Calculations on a neutral F interstitial (F_{i}) in ReO3-type aluminum fluoride (supercell of 32 atoms) with BLYP+D3(BJ) yield a net spin magnetization integrated over the cell of 1 Bohr magnetons and a largest on-site spin moment of 0.811 Bohr magnetons.
Calculations on a neutral C interstitial defect (C_{i}) in WMoN2 (P3m1) (relative to the pure elements, supercell of 36 atoms) with PET-OMat-S (machine-learned potential) yield an energy of formation of 1.20 eV.
Calculations on the (001) face of periclase (magnesium oxide) (film 4.2 angstroms in thickness) with WC yield an ionisation energy of 5.27 eV. As measured, MgO (Fm-3m) has an ionisation energy of 9.1 eV (UPS).
Calculations on the (110) face of cubic zinc selenide (film 10.1 angstroms in thickness) with HSE06@PBE yield an EA of 3.75 eV. Measurements on the (110) surface of ZnSe (F-43m) find an electron affinity of 4.12 eV ((110) face, photoemission ionisation energy minus band gap).
With r²SCANh, we obtain for Al5GaAs4Sb2 (Cm) (remark: doubtful: it includes the strain energy of another functional's geometry) an alloy formation enthalpy from the Imm2 parent compounds Al3As2Sb and Ga3As2Sb of -3.556 meV/atom.
With DFT-PBE, we obtain for the (10-10) face of CrMnTe2 (P-3m1) (film 3.5 angstroms in thickness) a work function φ of 4.25 eV.
Calculations on neutral Ag on the Sn site (Ag_{Sn}) in ε-Ag3Sn (silver-rich, 32 atoms/cell) with MACE-MPA-0 (machine-learned potential) yield an energy of formation of 0.03 eV.
Calculations on neutral As on the Al site (As_{Al}) (site 2 of 5) in Ga3Al5As4Sb4 (P3m1) (supercell of 48 atoms) with DFT-PBE (remark: doubtful) yield a net spin magnetization integrated over the cell of 0.291 Bohr magnetons and a largest on-site spin moment of 0.092 Bohr magnetons.